Compound, Symmetry, Case, Method, Remark, Result, expt.
In3AlAs3Sb, R3m, -, rVV10, doubtful: it includes the strain energy of another functional's geometry, formation enthalpy -0.16 eV atom⁻¹, -
ordered Cs0.5K0.5MgSb0.25As0.75, No. 107, -, DFT-PBEsol, -, softest optical mode frequency at q = 0 (negative if unstable) 51.12 cm-1, -
ordered Hf0.5Zr1.5Hg, No. 99, -, DFT-r2SCAN, -, softest optical mode frequency at q = 0 (negative if unstable) 61.10 cm-1, -
AgAl2AuO4, No. 187, +3% uniaxial strain along [0001], TASK, -, theoretical bandgap energy 0.82 eV, -
W2SiGe, P2/m, -, DFT-HSE06, -, DOS within ~0.2 eV of EF 0.505 states/eV per atom; mean Fermi velocity ⟨vF⟩ 7.912 10⁵ m/s; isotropic shear modulus μ (Hill approximation) 76.95 GPa; Hill-averaged Young's modulus 207.1 GPa; VRH Poisson's ratio 0.345; isotropic aggregate VP 4.987 km s⁻¹, -
Ag2InGaO4, P-6m2, -, r²SCAN+D3(BJ), -, formation enthalpy -1.30 eV atom⁻¹, -
CdTiTeO6, P312, -, r²SCAN+D3(BJ), -, effective mass of electrons 0.53 m₀, -
ordered In0.5Al0.5Sb, No. 115, at 1 GPa, SevenNet-l3i5 (machine-learned potential), -, volume 32.4 Å^3/atom, -
sodium tetraselenophosphate, No. 31, -, DFT (LDA), doubtful: it includes the strain energy of another functional's geometry, formation enthalpy -0.64 eV atom⁻¹, -
NbO4Tl, No. 30, -, DFT-r2SCAN, -, formation enthalpy -2.01 eV atom⁻¹, -
diamond cubic tin, -, +1% biaxial strain in the (110) plane, DFT-r2SCAN, -, volume 35.9 Å^3/atom, unstrained Sn (Fd-3m): volume 34.19 Å³/atom (diffraction)
CsRbAuBr, F-43m, -, DFT-PBEsol, -, formation enthalpy -0.98 eV atom⁻¹, -
CsS2V, No. 15, -1% uniaxial strain along [010], DFT-PBEsol, -, softest optical mode frequency at q = 0 (negative if unstable) 45.37 cm-1, -
YTa2Si2C, P4/mmm, on the lattice of YMo2Si2C, DFT-r2SCAN, -, theoretical bandgap energy 0.00 eV, -
Br2CaCl2InTl, No. 8, -, DFT (LDA), doubtful: it includes the strain energy of another functional's geometry, ΔE_mix vs. Cm CaTlInBr4 and Cm CaTlInCl4 3.229 meV/atom, -
Ga5N2P3, No. 44, -, PET-OMAD-S (machine-learned potential), -, bulk modulus B0 102 GPa, -
Tl2MnCl5Br, I4mm, -, r²SCAN+rVV10, -, hole eff. mass (directional harmonic avg.) 0.908 m₀; largest on-site spin moment 2.987 μ_B, -
Ta3Mn3Ir3Al2Tl, Imm2, -2.25% biaxial strain in the (001) plane, PET-OMat-S (machine-learned potential), without LO-TO splitting, highest phonon wavenumber at q = 0 (without LO–TO splitting) 331 cm-1, -
Al2Ti5, No. 12, at 3 GPa, DFT-PBEsol, -, softest optical mode frequency at q = 0 (negative if unstable) 161.7 cm-1, -
ordered Hf0.25Ti0.75Sn2, No. 89, -, DFT-r2SCAN, doubtful: the cell and its end members may not have kept one structure, ΔE_mix vs. I4/mcm HfSn2 and I4/mcm TiSn2 3.282 meV/atom, -
TiSi4C5, P3m1, -, DFT-r2SCAN, -, volume 10.9 Å^3/atom, -
KCuS, Pnma, -, DFT-HSE06, -, formation enthalpy -0.89 eV atom⁻¹, -
mercurous chloride, No. 139, -, PBEsol+D3(BJ), -, volume 25.2 Å^3/atom, volume 27.35 Å³/atom (diffraction)
Al2InNSb2, No. 8, -, DFT-r2SCAN, without LO-TO splitting, highest phonon wavenumber at q = 0 (without LO–TO splitting) 810 cm-1, -
ordered LiAl0.5Ga0.5S1.5Se0.5, No. 1, -, r²SCAN+D3(BJ)-ATM, -, effective mass of electrons 0.44 m₀, -
PSc2Se, No. 194, -, MACE-MPA-0 (machine-learned potential), -, volume 19.7 Å^3/atom, -
Sn2Ge5C, Cmm2, -, AM05+SOC, -, DOS within ~0.2 eV of EF 0.126 states/eV per atom, -
HfSn2Te6, No. 164, -, optB88-vdW, without LO-TO splitting, highest phonon wavenumber at q = 0 (without LO–TO splitting) 161 cm-1, -
AgCaCoH6, No. 216, -, DFT (LDA), -, volume 8.0 Å^3/atom, -
CdZn5S4Se2, P3m1, -, optB86b-vdW, doubtful: it includes the strain energy of another functional's geometry, formation enthalpy -0.77 eV atom⁻¹, -
BeHgTe3Zn, No. 9, -, DFT-PBEsol, -, volume 27.6 Å^3/atom, -
hexagonal Fe3Sn, -, -0.5% uniaxial strain along [1-100], DFT-PBEsol, -, "DOS within ~0.2 eV of EF 0.639 states/eV per atom; spin polarization near the Fermi level -9.24 %; largest on-site spin moment 2.241 μ_B; strain energy 0.134 meV/atom; σ (uniaxial, tension positive) -0.775 GPa", "unstrained Fe3Sn (P63/mmc): ordered moment 2.2 μB (for Fe, saturation magnetisation)"